{"formula": "delafossite CuCoO₂", "xc": "DFT (r2SCAN)", "formation energy [eV/atom]": -1.1}
{"formula": "Ca2 O5 Ru1", "sg": "Pna2₁", "xc": "DFT (r2SCAN)", "largest atomic moment [μB]": 0.91, "magnetisation [T]": 0.00, "lead of parallel spins over the best other order [meV per magnetic atom]": -8}
{"formula": "Ge2 Ir1 O6", "sg": "C2/c", "xc": "DFT (r2SCAN)", "density [g/cm³]": 6.45, "energy above competing phases [meV/atom]": 206, "cohesive energy [eV/atom]": 4.87}
{"formula": "C2 Cr1 Ti1", "sg": "P6₃/mmc", "xc": "DFT (r2SCAN)", "bulk modulus [GPa]": 258}
{"formula": "C1 Pt4 Ta3", "sg": "R-3m", "xc": "DFT (r2SCAN)", "net magnetic moment [μB/atom]": 0.0}
{"formula": "Mg5Se3", "sg": "Cmcm", "xc": "r2SCAN+rVV10", "density [g/cm³]": 3.52, "energy above competing phases [meV/atom]": 33, "cohesive energy [eV/atom]": 3.22, "states at Fermi level [per eV per atom]": 0.08}
{"formula": "trizinc diphosphate (Zn₃(PO₄)₂)", "sg": "Cmce", "xc": "DFT (r2SCAN)", "volume [Å³/atom]": 11, "measured": "Zn3(PO4)2 (C2/c): volume 12.80 Å³/atom (diffraction)"}
{"formula": "Fe1 Lu1 O3", "sg": "P6₃cm", "xc": "r2SCAN+U", "net magnetic moment [μB/atom]": 0.0, "measured": "Fe1 Lu1 O3 (orthoferrite, Pnma): saturation moment per atom 0.0108 μB (in a saturating field, weak ferromagnetic moment of canted antiferromagnet)"}
{"formula": "N2 Th1 Ti6", "sg": "P-42₁m", "xc": "DFT (r2SCAN)", "energy above competing phases [meV/atom]": 18, "states at Fermi level [per eV per atom]": 0.42}
{"formula": "Cu1 Ge2 Rb1 Te3", "sg": "P6₃/m", "xc": "r2SCAN+rVV10", "volume [Å³/atom]": 31}
{"formula": "Mo3Mn2Ru4Zn2Al", "sg": "I4/mmm", "xc": "DFT (r2SCAN)", "shear modulus [GPa]": 90, "Young's modulus [GPa]": 233}
{"formula": "Bi1 O4 Ru1", "sg": "Fdd2", "xc": "hybrid DFT (HSE06)", "computed band gap [eV]": 0.0}
{"formula": "GaCrVO4", "sg": "Imma", "xc": "r2SCAN+U", "bulk modulus [GPa]": 201}
{"formula": "copper(II) orthophosphate (Cu₃(PO₄)₂)", "sg": "P2₁/c", "xc": "DFT (r2SCAN)", "net magnetic moment [μB/atom]": 0.0}
{"formula": "Cu2 Fe1 Ga1 O7 Rh2", "sg": "R3m", "xc": "r2SCAN+U", "shear modulus [GPa]": 52, "Young's modulus [GPa]": 144}
{"formula": "Fe2 Li2 O9 Ru2", "sg": "P3c1", "xc": "DFT (r2SCAN)", "largest atomic moment [μB]": 3.66, "magnetisation [T]": 0.00, "lead of parallel spins over the best other order [meV per magnetic atom]": -69}
{"formula": "Ca3Co5Al2Si5", "sg": "I4mm", "xc": "DFT (r2SCAN)", "computed band gap [eV]": 0.0}
{"formula": "Ge4 La2 Mn3 Zn1", "sg": "P-4m2", "xc": "DFT (r2SCAN)", "net magnetic moment [μB/atom]": 0.0}
{"formula": "PbCu2O2", "sg": "C2/c", "xc": "DFT (r2SCAN)", "formation energy [eV/atom]": -0.8}
{"formula": "Ag1 F2 Mo1 O4 P1", "sg": "P-1", "xc": "r2SCAN+rVV10", "density [g/cm³]": 4.64, "energy above competing phases [meV/atom]": 45, "cohesive energy [eV/atom]": 4.99, "states at Fermi level [per eV per atom]": 0.07}
{"formula": "Zn3O2Te", "sg": "P1", "xc": "r2SCAN+rVV10", "density [g/cm³]": 5.76, "energy above competing phases [meV/atom]": 74, "cohesive energy [eV/atom]": 3.42}
{"formula": "C1 Cr6", "sg": "P4/mmm", "xc": "DFT (r2SCAN)", "net magnetic moment [μB/atom]": 0.2}
{"formula": "F4 Fe3 Ga1 O4", "sg": "Pm", "xc": "r2SCAN+U", "bulk modulus [GPa]": 150}
{"formula": "La1 Mo2 N6 Y1", "sg": "C2/c", "xc": "DFT (r2SCAN)", "computed band gap [eV]": 2.3}
{"formula": "C1 Mg1 O5 Si1", "sg": "P1", "xc": "r2SCAN+rVV10", "density [g/cm³]": 2.75, "energy above competing phases [meV/atom]": 48, "cohesive energy [eV/atom]": 6.08}
{"formula": "B1 Ni1 W1", "sg": "Pnma", "case": "(210) slab, treated as non-magnetic", "xc": "DFT (r2SCAN)", "work function [eV]": 5.0}
{"formula": "C4 Ca1 Fe2 O12", "sg": "P-1", "xc": "r2SCAN+U", "net magnetic moment [μB/atom]": 0.0}
{"formula": "K4CaCr3F12", "sg": "R-3", "xc": "hybrid DFT (HSE06)", "computed least direct gap [eV]": 3.23}
{"formula": "O6 Ru3 Ti1", "sg": "P-1", "xc": "r2SCAN+U", "volume [Å³/atom]": 11}
{"formula": "ScGaHfO5", "sg": "Cc", "xc": "DFT (r2SCAN)", "computed least direct gap [eV]": 4.39}
{"formula": "Bi1 Co5 Ti1", "sg": "P3", "xc": "DFT (r2SCAN)", "volume [Å³/atom]": 14}
{"formula": "needle-like SrHfSe3", "sg": "Pnma", "xc": "r2SCANh", "formation energy [eV/atom]": -1.9}